DFT results

Task: estimate the DFT (r2SCAN) result for SnSi5Ge6 (Pm) (-0.8% uniaxial strain along [100]).
Answer: me* 0.27 m₀

Task: estimate the PET-OMat-S (machine-learned potential) result for tetragonal MnTiSr₂O₆ (P4/mmm) (+1% [100] uniaxial strain) (remark: not the ground state).
Answer: strain energy 0.829 meV/atom and uniaxial stress σ (positive in tension) 2.192 GPa

Q: What does PBE+D3(BJ) give for trigonal ReMo₂WS₈ (P3m1) (shear strain of +4.5% between the [11̄00] and [112̄0] directions)?
A: The electronic DOS in a window of about ±0.4 eV centered on the Fermi energy is 0.257 states/eV per atom, the strain energy is 8.488 meV/atom and the shearing stress is 3.436 GPa.

Q: What does rSCAN give for monoclinic Cd₄TiCaSb₄ (P2/m)?
A: The electronic DOS in a window of about ±0.2 eV centered on the Fermi energy is 0.132 states/eV per atom, the spin polarisation of the electronic states near the Fermi level is 65.46 % and the maximum local spin moment is 1.427 μB.

Q: What does PBE+D3(BJ) give for orthorhombic HfO₂ (hafnia) (Pca2₁)?
A: The total energy with respect to the P21/c structure is 18.53 meV/atom.

Q: What does DFT-PBEsol give for trigonal CoIrMo₂ (P3m1)?
A: The ΔHf is 0.09 eV atom⁻¹.

Task: estimate the HSEsol result for a two-dimensional structure of GeC (germanium carbide) (uniaxial strain of -0.8% parallel to the shortest primitive vector).
Answer: calculated Eg 2.87 eV

Task: estimate the MACE-MPA-0 (machine-learned potential) result for TaTiN2 (Cm) (Imm2 order with 62% unlike pairs).
Answer: volume 10.3 Å^3/atom

Q: What does DFT-PBE give for orthorhombic TiSiO₄ (titanium orthosilicate) (F222)?
A: The calculated minimum direct band gap is 3.658 eV.

Task: estimate the DFT-PBE result for CuSO4 (F-43m).
Answer: ΔHf -0.90 eV atom⁻¹
As measured, CuSO4 (chalcocyanite, Pnma) has a formation enthalpy of -771.4 kJ/mol, or -1.333 eV/atom (298.15 K).

Q: What does DFT-PBE give for orthorhombic SnGe₂O₆ (C222) (under 4 GPa)?
A: The me* is 0.41 m₀.

Q: What does PBE+D3(BJ) give for TiMoS2Se2 (P3m1)?
A: The density ρ is 5.340 g/cm3, the average distance from each atom to its closest neighbor is 2.452 Å, the unit-cell parameter a is 3.286 Å, the cell parameter along the c axis is 12.17 Å and the average Ti-site bond length (6 nearest neighbors) is 2.472 Å.

Task: estimate the PET-OMAD-S (machine-learned potential) result for monoclinic YTaO₄ (yttrium tantalate) (C2/c).
Answer: volume 21.7 Å^3/atom
Measurements on YTaO4 (P2/c) find a volume of 12.25 Å³/atom (diffraction).

Q: What does LAK give for rhombohedral ordered Cd₀.₆₂₅Hg₀.₃₇₅S₀.₈₇₅Se₀.₁₂₅ (R3m)?
A: The me* is 0.10 m₀.

Q: What does RPBE give for monoclinic GeSi₂O₆ (C2)?
A: The hole conductivity effective mass (directional harmonic mean) is 3.229 m₀.

Q: What does HSE06@PBE give for a sheet of In2GaSe2S (+0.75% uniaxial strain along a shortest lattice vector)?
A: The ionization potential (IP) is 6.49 eV.